We ran CHGNet 0.3.0 (machine-learned potential) on 4H-Ge (+2.25% biaxial strain parallel to (0001)) and found that its mean atomic volume is 24.0 Å3/atom. Experiment gives unstrained Ge (Fd-3m) a volume of 22.64 Å³/atom (298 K, diffraction).